* defect stannite HgIn₂Te₄: HSE06, corrected for spin-orbit coupling calculated Eg (direct) 0.91 eV; vs experiment: band gap = 0.9 eV (defect stannite, single crystal, 300 K, direct, E perpendicular to c, electroreflectance)
* BaSm₂Ti₄O₁₂ (space group Pm): r2SCANh (remark: 4f levels left out) calculated Eg (direct) 3.54 eV
* KSb₅S₈ (space group Pc), at the r2SCAN+rVV10 geometry: r2SCANh calculated Eg (direct) 2.28 eV; vs experiment: optical gap = 1.82 eV (crystalline)
* spinel CdFe2O4 (space group Fd-3m): PBE0 calculated Eg (direct) 4.21 eV; vs experiment: CdFe2O4 (alloy, Fd-3m): smallest direct gap = 2.1 eV (film, 130 nm, optical absorption)
* Ba₆SbB₃S₁₂ (space group P2₁/c): HSE calculated Eg (direct) 3.42 eV
* P₂Se₅ (space group P2₁/c), at the r2SCAN+rVV10 geometry: G0W0@PBE calculated Eg (direct) 2.11 eV
* M'-type YTaO₄: HSE06, corrected for spin-orbit coupling calculated Eg (direct) 6.14 eV; vs experiment: YTaO4 (C2/c): band gap = 5.0 eV (transmittance)
* γ-InSe (space group R3m): HSE calculated Eg (direct) 1.55 eV; vs experiment: smallest direct gap = 1.35 eV (rhombohedral)